| Formula | Symmetry | System | Method | Remark | Result | experiment |
|---|---|---|---|---|---|---|
| Bi3AsSe6 | Cm | - | LDA | doubtful: the gap is so narrow that the bands may be inverted | hole effective mass (harmonic mean over directions) 0.521 m₀ | - |
| V2Cl2FBr3 | - | free-standing 2D crystal | HSE03 | doubtful | EA 5.23 eV | - |
| TiAl | C2/m | - | PBEsol | - | density of states N(E) averaged over approximately EF ± 0.2 eV 0.652 states/eV per atom; ⟨vF⟩ 3.334 10⁵ m/s | - |
| Ba2PtAuAs2 | P-6m2 | - | PBE | without LO-TO splitting | top zone-centre optical mode 166 cm^-1 | - |
| Mg2AlInP2O10 | P2_1 | neutral O vacancy defect (site 7 of 10), 32-atom simulation cell | HSE06@PBE | - | calculated width of the largest electronic gap close to EF 3.884 eV; calculated HOMO-LUMO energy gap ΔEHL 3.884 eV | - |
| LaScTe3 | P3m1 | free-standing 2D crystal, number of layers: 1 | LDA | - | calculated direct band gap 1.217 eV | - |
| HfZr2TiSi4 | Pm | neutral Si self-interstitial, 32-atom simulation cell | r2SCAN+D3(BJ)-ATM | - | density of states N(E) averaged over approximately EF ± 0.4 eV 0.330 states/eV per atom | - |
| CsCl-type CsBr | Pm-3m | (110) surface, 18.0 Å film | PET-OMAD-S+D3(BJ) (machine-learned potential) | - | E_surf 0.31 J m-2 | - |
| MoPtS3Se | Pm | - | rVV10 | - | mean interlayer distance 6.218 Å | - |
| Ag2In5 (100) surface | C2/m | d_slab = 5.0 Å | PBEsol | - | average nearest-neighbor distance 2.985 Å; vertical distance between the film's topmost and bottommost nuclei 4.037 Å; shortest interatomic distance 2.908 Å | - |
| Co (001) surface | Fm-3m | d_slab = 3.5 Å | PBEsol | - | average nearest-neighbor distance 2.333 Å; vertical distance between the film's topmost and bottommost nuclei 1.563 Å; shortest interatomic distance 2.333 Å | - |
| MoSiC2 | P3m1 | neutral Si vacancy defect (site 1 of 2), 32-atom simulation cell, with respect to the elemental phases | PBEsol | - | formation enthalpy 5.77 eV | - |
| B2AsSb (11-20) surface | R3m | d_slab = 3.5 Å | rSCAN | - | EA 4.11 eV | - |
| GaAlSb2 | Cm | - | PBEsol | doubtful: the cells may differ in a second way, such as a distortion that only some of them made, so their differences needn't come from the stated change | density of states N(E) averaged over approximately EF ± 0.4 eV 0.374 states/eV per atom | - |
| Mo3ReS8 | Imm2 | neutral antisite Re on the Mo sublattice (site 1 of 2), 24-atom simulation cell, with respect to the elemental phases | MACE-MPA-0 (machine-learned potential) | doubtful: it includes the strain energy of another functional's geometry | formation enthalpy 1.33 eV | - |
| Hf2ZrTiN4 (010) surface | C2/m | d_slab = 6.3 Å | PET-OMat-S (machine-learned potential) | - | E_surf 2.37 J m-2 | - |
| AuPdZn2 (110) surface | Fm-3m | d_slab = 6.6 Å | r²SCAN | - | E_surf 1.09 J m-2 | - |
| SnGe3 | Fmm2 | neutral Sn vacancy defect, tin-rich, 32 atoms/cell | r²SCAN | - | formation enthalpy 2.59 eV | - |
| Si2N2O (010) surface | Cmc2_1 | d_slab = 11.0 Å | HSE06@PBE | - | EA 2.85 eV | - |
| Zn2SnGeO6 | R3 | - | PBE | - | cell volume per atom 11.1 A^3/atom | - |
| anosovite-type Ta3N5 | - | - | MACE-MPA-0 (machine-learned potential) | - | E_f -1.12 eV per atom | formation enthalpy -1.101 eV/atom (powder, high-temperature oxide melt drop solution calorimetry) |
| ZrGe (10-10) surface | P6_3/mmc | d_slab = 9.9 Å | MACE-MPA-0 (machine-learned potential) | - | E_surf 1.13 J m-2 | - |
| AlN | Fm-3m | (110) surface, 8.6 Å film | MEAM (force field) | - | E_surf 2.70 J m-2 | - |
| Ba2TiSnO6 | Fm-3m | - | PBE+U | doubtful | hole effective mass (harmonic mean over directions) 1.092 m₀ | - |
| Pd2Co3NiO6 | C2/m | (100) surface, 7.1 Å film | PBE | doubtful | density of states N(E) averaged over approximately EF ± 0.2 eV 0.468 states/eV per atom | - |
| α-PbO2-type ZnF2 | - | Zn-site Cu, doped with 25% copper | r²SCAN | - | lattice constant a 4.638 Å; lattice constant b 5.564 Å; cell length c 5.245 Å; average distance from the impurity site to the 6 nearest atoms 2.029 Å; relative change in mean atomic volume -0.517 % | - |
| Co2PtPdSi2 | P-4m2 | - | PBEsol | - | density of states N(E) averaged over approximately EF ± 0.4 eV 0.499 states/eV per atom | - |
| Bi | - | (0001)-oriented slab, thickness ~8 Å, In replacing the outermost Bi atoms | PBE+SOC | - | density of states N(E) averaged over approximately EF ± 0.2 eV 0.933 states/eV per atom | - |
| rock-salt ZrN (001) surface | - | d_slab = 11.4 Å | r²SCAN | - | average nearest-neighbor distance 2.249 Å; vertical distance between the film's topmost and bottommost nuclei 9.293 Å; shortest interatomic distance 2.180 Å | - |
| Co4Pd (010) surface | Immm | d_slab = 7.1 Å | PW91 | - | vacuum work function 4.36 eV | - |
| Pd2SnGe | Pmn2_1 | - | LDA | - | density of states N(E) averaged over approximately EF ± 0.2 eV 0.236 states/eV per atom | - |
| 3R-WS2 | - | free-standing 2D crystal, 3-layer slab | HSE06@PBE | doubtful | valence band maximum below the vacuum level 5.41 eV | WS2 (R3m): ionisation energy 5.74 eV (film, 1 layer) |